At the PBEsol level, CuTi₂ZrN [P4/mmm, no. 123] shows an elastic stiffness constant C33 of 369.1 GPa, an elastic stiffness constant C44 of 69.89 GPa, a ν_H of 0.273, a longitudinal sound velocity v_l (polycrystalline) of 6.977 km s⁻¹, a speed of sound (shear waves, polycrystal) of 3.899 km s⁻¹ and a θ_D^el of 532.1 K.
According to AM05, VTiGe [I4/mmm, no. 139] has a ΔH_f of -0.63 eV per atom.
According to HSE06, wurtzite-stannite CdCu₂SiS₄ has a computed band gap of 2.35 eV. Experiment gives it a band gap of 2.45 eV (wurtz-stannite, 300 K, indirect).
At the r2SCAN level, BeSe [P4₂/mnm, no. 136] (-1% uniaxial strain along [001]) shows a computed minimum direct energy gap of 3.983 eV. As measured, unstrained BeSe (zincblende, F-43m) has a smallest direct gap of 5.5 eV (direct gap at zone centre).
According to r2SCAN, Zn₅S₂SeTe₂ [I4̄m2, no. 119] has a lowest zone-centre optic mode frequency (negative when imaginary) of 47.11 cm-1, an orientation-averaged phonon thermal conductivity at 300 K of 9.544 W/m·K, a 300 K lattice thermal conductivity (LTC) transverse to the c axis of 11.17 W/m·K and an orientation-averaged phonon thermal conductivity at 300 K for isotopically pure material of 9.879 W/m·K.
According to r2SCAN, PtS [P4₂/mmc, no. 131] (-4.5% biaxial strain in the (100) plane) has a volume of 17.7 Å3/atom. In the lab, unstrained PtS (P42/mmc) shows a volume of 18.36 Å³/atom (diffraction).
According to r2SCAN, ScInW2O8 [P-3m1] (at 4 GPa) (remark: without LO-TO splitting) has a maximum zone-center phonon frequency (no LO-TO splitting) of 1039 cm-1.
At the HSE06 level, KRbNaBiF6 [F-43m] (remark: without LO-TO splitting) shows a maximum zone-center phonon frequency (no LO-TO splitting) of 480 cm-1.
At the PBEsol level, YInSc₂N₄ [P4mm, no. 99] shows a volume of 12.4 Å3/atom.
According to vdW-DF-cx, ZnCd₂MgSe₄ [Pmm2, no. 25] has a conduction-band effective mass of 0.11 m₀.
At the HSEsol level, PbGeSe₂ [P4/nmm, no. 129] (on the lattice of PbSnSe2) shows a computed band gap of 0.72 eV.
According to HISS, AlIr₂Mn [Fm3̄m, no. 225] (on the lattice of MnCo2Al) (remark: without LO-TO splitting) has a maximum zone-center phonon frequency (no LO-TO splitting) of 313 cm-1.
According to SOGGA11, NbMo4Pt2Al [P-4m2] has a ΔH_f of -0.29 eV per atom.
At the LDA level, SnIrHf [F4̄3m, no. 216] shows a volume of 20.3 Å3/atom.
At the r2SCAN level, Ti₂CaO₅ [Pmmn, no. 59] shows a computed band gap of 3.53 eV.
According to SevenNet-0 (machine-learned potential), RuHfK₂O₆ [Fm3̄m, no. 225] has a longitudinal sound velocity v_l (polycrystalline) of 7.161 km s⁻¹, a speed of sound (shear waves, polycrystal) of 3.902 km s⁻¹ and a θ_D^el of 550.1 K.